tetragonal HfSnN2F2 [#115] by revPBE → V/N 12.6 Å³/atom
hexagonal Ti3V2Ge3 [#193], [0001] axis strained uniaxially by +1.6% by DFT-PBE → V/N 15.4 Å³/atom
CaNi2Ge2 [I4/mmm] by PET-MAD-S 1.6 (machine-learned potential) → V/N 16.4 Å³/atom
orthorhombic ZrSi2 [#63], under biaxial strain of -0.5% in the (001) plane by SevenNet-l3i5 (machine-learned potential) → V/N 16.8 Å³/atom; vs observed: unstrained ZrSi2 (Cmcm): volume 16.71 Å³/atom (diffraction)
orthorhombic Cu2ZnTiS4 [#31] by DFT-PBEsol → V/N 18.4 Å³/atom
orthorhombic BaH2 [#62] by DFT (r2SCAN) → V/N 18.5 Å³/atom; vs observed: volume 18.54 Å³/atom (diffraction)
In2Ga6Se5S3 [P3m1], +1.6% uniaxial strain along [11-20] by SevenNet-0+D3(BJ) (machine-learned potential) → V/N 25.0 Å³/atom
tetragonal GeSc2Te4 [#119] by DFT-PBE → V/N 29.2 Å³/atom
CsCaI2Br [Pmmm], +1% biaxial strain in the (001) plane by RPBE → V/N 48.9 Å³/atom
orthorhombic ZrGe2SiO8 [#65] by DFT-PBEsol → V/N 9.8 Å³/atom
2H-ScCuO2 [#194], under biaxial strain of -1.2% in the (10-10) plane by rigid-ion Morse (force field) → V/N 12.5 Å³/atom; vs observed: unstrained ScCuO2 (P63/mmc): volume 12.77 Å³/atom (100 K, diffraction)
monoclinic PtNi2GeSi2 [#6] by vdW-DF-cx → V/N 13.2 Å³/atom
trigonal RbAgI2 [#164] by PET-OMat-S (machine-learned potential) → V/N 38.8 Å³/atom
CeB3C3 [R3m] by DFT-PBEsol → V/N 9.4 Å³/atom
trigonal TiPtS4 [#164] by rev-vdW-DF2 → V/N 18.9 Å³/atom
rhombohedral InBN2 [#166] by DFT-PBEsol → V/N 8.8 Å³/atom